When RhNiAl₂ (Pmma, no. 51) is calculated with PET-OMat-S (machine-learned potential), the volume per atom is 12.8 Å3/atom.
We ran DFT (PBEsol) on In5AlSb6 (P3m1) and found that its volume per atom is 33.7 Å3/atom.
We ran r2SCAN meta-GGA on TaNbCN (R3̄m, no. 166) and found that its volume per atom is 11.1 Å3/atom.
We ran BLYP on LaTlSeTe (R3m, no. 160) and found that its volume per atom is 38.4 Å3/atom.
We ran DFT-LDA on Cd₃HgTe₄ (Pm3̄m, no. 221) and found that its volume per atom is 26.6 Å3/atom.
When Ba₂Ir₃O₈ (C2/m, no. 12) (+2.4% (001) biaxial strain) is calculated with r2SCAN meta-GGA, the volume per atom is 15.6 Å3/atom.
When Sn₅STe₄ (R3̄m, no. 166) (under 4 GPa pressure) is calculated with N12, the volume per atom is 27.5 Å3/atom.
When TiGeO₄ (C2/m, no. 12) (C2/m chemical order, 25% hetero-pairs) is calculated with r2SCAN meta-GGA, the volume per atom is 10.9 Å3/atom.
We ran r2SCAN meta-GGA on MgZn₂Te₃ (Cm, no. 8) and found that its volume per atom is 30.2 Å3/atom.
When Sc₄Ir₃ (R3̄m, no. 166) (+0.5% uniaxial strain parallel to [112̄0]) is calculated with PET-OMat-S (machine-learned potential), the volume per atom is 18.9 Å3/atom.
We ran DFT (PBEsol) on Sr₂AgAuO₄ (C2/m, no. 12) and found that its volume per atom is 15.3 Å3/atom.
When MgB₂GeO₆ (R3̄, no. 148) (under 4 GPa pressure) is calculated with r2SCAN meta-GGA, the volume per atom is 8.5 Å3/atom.
When B2 FeAl (+2% uniaxial strain parallel to [110]) is calculated with SevenNet-l3i5 (machine-learned potential), the volume per atom is 12.0 Å3/atom. As measured, unstrained FeAl (Pm-3m) has a volume of 12.32 Å³/atom (diffraction).
When Ca₂IrNi₃P₄ (P4̄m2, no. 115) (under 16 GPa pressure) is calculated with r2SCAN meta-GGA, the volume per atom is 13.4 Å3/atom.
We ran HSE06 hybrid DFT on B5PAs3Sb (R3m) (+1% biaxial strain in the (10-10) plane) and found that its volume per atom is 14.2 Å3/atom.
We ran PET-OMat-S (machine-learned potential) on TiVGe2Si2 (F222) and found that its volume per atom is 14.5 Å3/atom.
We ran PET-MAD-S 1.6 (machine-learned potential) on PdAgCuS₄ (Imma, no. 74) (under 1.5 GPa pressure) and found that its volume per atom is 18.3 Å3/atom.
When Ag₂CuPO₄ (P1, no. 1) (+1.6% uniaxial strain parallel to [001]) is calculated with BEEF-vdW, the volume per atom is 14.0 Å3/atom.
We ran HSE06 hybrid DFT on Sc₂InS (R3̄m, no. 166) (-1.5% uniaxial strain parallel to [11̄00]) and found that its volume per atom is 20.6 Å3/atom.
When C₁₇H₁₃F₃O₅S (P1̄, no. 2) (under 1 GPa pressure) is calculated with rVV10, the volume per atom is 9.5 Å3/atom. As measured, C17H13F3O5S (P-1) at ambient pressure has a volume of 10.85 Å³/atom (273 K, diffraction).
We ran r2SCAN meta-GGA on UAsS (I4/mmm) and found that its volume per atom is 21.4 Å3/atom. As measured, UAsS (P4/nmm) has a volume of 20.18 Å³/atom (diffraction).
We ran SG4 on MgGe₂O₅ (Cmcm, no. 63) and found that its volume per atom is 10.7 Å3/atom.
When Bi2S2Te (I4/mmm) is calculated with SevenNet-0 (machine-learned potential), the volume per atom is 27.4 Å3/atom.
When PdCo₂Pt₅Ni₂ (P2/m, no. 10) is calculated with DFT (PBEsol), the volume per atom is 13.3 Å3/atom.
When Re₃Pt (Pm3̄m, no. 221) is calculated with r2SCAN meta-GGA, the volume per atom is 14.7 Å3/atom.
When CuHg₂GaSe₄ (Fmm2, no. 42) is calculated with DFT (PBEsol), the volume per atom is 25.2 Å3/atom.
We ran r2SCAN meta-GGA on CaZn₂O₃ (Immm, no. 71) and found that its volume per atom is 11.5 Å3/atom.
We ran LAK on CoPt (P3̄m1, no. 164) (+0.5% (0001) biaxial strain) and found that its volume per atom is 14.3 Å3/atom. Measurements on unstrained CoPt (P4/mmm) find a volume of 13.34 Å³/atom (diffraction).
We ran HSE06 hybrid DFT on TiIr (P4/mmm, no. 123) (-2.4% uniaxial strain parallel to [001]) and found that its volume per atom is 14.6 Å3/atom. As measured, unstrained TiIr (P4/mmm) has a volume of 14.74 Å³/atom (diffraction).
When Co₄PtRh₃ (R3m, no. 160) is calculated with DFT (PBEsol), the volume per atom is 12.4 Å3/atom.
When CuMoFe2Pt4 (P4/mmm) is calculated with r2SCAN meta-GGA, the volume per atom is 14.1 Å3/atom.
We ran HSE03 on Ti3Mo5 (P4/mmm) (-1.2% biaxial strain in the (110) plane) and found that its volume per atom is 15.4 Å3/atom.